## rhombohedral Ga₆ScAs₇ in R3m
DFT-PBEsol results
CBM effective mass: 0.05 m_0

## monoclinic ZrAg₂Ba₂Se₄S in Cm
LAK results
calculated smallest valence-to-conduction band gap at the same k-point: 0.848 eV

## orthorhombic NaAsF₄ in Pmn2₁
DFT-r2SCAN results
remark: doubtful: it includes the strain energy of another functional's geometry
E_form: -2.37 eV/atom

## tetragonal IrS₂ in P4₂/mnm
DFT-HSE06 results
calculated band gap: 0.00 eV
lab value: IrS2 (Pnma): optical gap = 0.9 eV (300 K, direct)

## tetragonal Mg₄RbSb₃ in P4/mmm, ε_[001] = +0.5%, uniaxial
PBE0 results
energy relative to the unstrained structure: 0.115 meV atom⁻¹
uniaxial tensile stress (negative in compression): 0.155 GPa

## MgCd3S4 in P21/m
DFT-HSE06 results
calculated smallest valence-to-conduction band gap at the same k-point: 1.766 eV

## orthorhombic MgCa₂Te₃ in Immm
DFT (LDA) results
E_form: -1.45 eV/atom

## orthorhombic Cr₂Nb₂TaN₅ in Imm2, at a pressure of 15 GPa
DFT-r2SCAN results
lattice parameter a: 2.997 Å
lattice constant b: 4.217 Å
c-axis length: 15.22 Å
ρ_calc: 9.340 g/cm³
average nearest-neighbour interatomic distance: 2.092 Å
shortest Cr–neighbor distance in the first coordination shell: 2.062 Å

## tetragonal Al₅AgTi₄ in P4/mmm
TPSS results
remark: doubtful: it includes the strain energy of another functional's geometry
E_form: -0.36 eV/atom

## rhombohedral InNaO₂ in R3̄m, uniaxially strained by -2.4% along [11̄00], zero transverse strain
DFT-r2SCAN results
calculated band gap: 2.75 eV
lab value: unstrained InNaO2 (rhombohedral delafossite, R-3m): band gap = 3.9 eV (powder, diffuse reflectance spectroscopy)

## MgSc2Fe in P4/mmm, -1% biaxial strain in the (001) plane
SevenNet-0 (machine-learned potential) results
energy relative to the unstrained structure: 1.183 meV atom⁻¹
mean biaxial stress (tension positive): -0.970 GPa

## MgSb2O6 in P-421m, on the lattice of MgBi2O6
DFT-PBEsol results
arithmetic mean of the Voigt and Reuss shear moduli: 60.71 GPa
isotropic Young's modulus in the Voigt–Reuss–Hill (VRH) scheme: 144.8 GPa
stiffness matrix element C11: 122.4 GPa
stiffness matrix element C12: 40.57 GPa
stiffness matrix element C13: 51.42 GPa
stiffness matrix element C33: 194.0 GPa